First-principles data

At the vdW-DF2 level, B2 C1 Ni2 Y1 (I4/mmm) shows a lattice constant a of 3.618 Å and a lattice constant c of 10.567 Å. As measured, it has a = 3.529, c = 10.538 Å (300 K).
According to vdW-DF3-opt2, θ-Fe4Al13 (C2/m) has a lattice constant a of 15.350 Å, a lattice constant b of 7.994 Å, a lattice constant c of 12.379 Å and a cell angle β of 107.70 degrees. When it is measured, a = 15.495, b = 8.084, c = 12.491 Å (monoclinic, powder XRD, on the paper's own axes).
According to rVV10, herzenbergite (SnS) has a lattice constant a of 11.468 Å, a lattice constant b of 4.060 Å and a lattice constant c of 4.448 Å. Measurements on it find a = 11.201, b = 3.988, c = 4.332 Å (powder XRD, on the paper's own axes).
According to SCAN, cuprostibite (Cu<sub>2</sub>Sb) has a lattice constant a of 3.969 Å and a lattice constant c of 6.045 Å. In the lab, it shows a = 3.99, c = 6.09 Å (Cu2Sb type).
According to BEEF-vdW, o-SiP has a lattice constant a of 3.533 Å, a lattice constant b of 20.599 Å and a lattice constant c of 14.762 Å. In the lab, it shows a = 3.526, b = 20.563, c = 13.666 Å (single crystal, 293 K, single-crystal X-ray diffraction, on the paper's own axes).
At the DFT-PBE level, Mn<sub>3</sub>Sn intermetallic (P6<sub>3</sub>/mmc) shows a lattice constant a of 5.494 Å and a lattice constant c of 4.391 Å. Experimentally, Mn3Sn (P63/mmc) has a = 5.66, c = 4.53 Å (hexagonal DO19).
According to DFT-PBE, rhodium germanide (RhGe) (Pnma) has a lattice constant a of 5.711 Å, a lattice constant b of 3.344 Å and a lattice constant c of 6.482 Å. Experiment gives it a = 5.704, b = 3.215, c = 6.504 Å (orthorhombic MnP-type, Pnma setting, single crystal X-ray diffraction, on the paper's own axes).
At the rVV10 level, CuV2S4 (Fd-3m) shows a lattice constant a of 9.907 Å. In experiments on CuV2S4 (Fd-3m), a = 9.82 Å (cubic normal spinel, 150 K, synchrotron powder XRD Rietveld).
At the DFT-PBEsol level, LiCrGe2O6 (P21/c) shows a lattice constant a of 9.576 Å, a lattice constant b of 8.673 Å, a lattice constant c of 5.318 Å and a cell angle β of 103.03 degrees. In the lab, it shows a = 9.792, b = 8.715, c = 5.335 Å (monoclinic pyroxene, low-temperature, 2 K, neutron powder diffraction, on the paper's own axes).
According to DFT-PBE, brucite Mg(OH)<sub>2</sub> has a lattice constant a of 3.191 Å and a lattice constant c of 4.832 Å. In experiments on it, a = 3.142 Å (brucite type).
At the MS2 level, VMoO5 (P4/n) shows a lattice constant a of 6.613 Å and a lattice constant c of 4.355 Å. Experiment gives it a = 6.608, c = 4.265 Å.
At the OFR2 level, B1 AgF shows a lattice constant a of 4.885 Å. When it is measured, a = 4.93 Å (NaCl type).
According to DFT-r2SCAN, strontium tin selenide (Sr<sub>2</sub>SnSe<sub>5</sub>) (P2<sub>1</sub>2<sub>1</sub>2) has a lattice constant a of 12.166 Å, a lattice constant b of 16.719 Å and a lattice constant c of 8.691 Å. In experiments on Sr2SnSe5 (P21212), a = 12.057, b = 16.583, c = 8.639 Å (293 K, diffraction, on the paper's own axes).
According to optB88-vdW, O1 S1 Th1 (P4/nmm) has a lattice constant a of 3.981 Å and a lattice constant c of 6.797 Å. As measured, it has a = 3.958, c = 6.747 Å (100 K, diffraction).
At the DFT-HSE06 level, ZrSeS (P3m1) shows a lattice constant a of 3.734 Å and a lattice constant c of 6.721 Å.
At the optB88-vdW level, ilmenite-type MgSiO<sub>3</sub> shows a lattice constant a of 4.772 Å and a lattice constant c of 13.633 Å. When it is measured, a = 4.728, c = 13.559 Å (ilmenite type).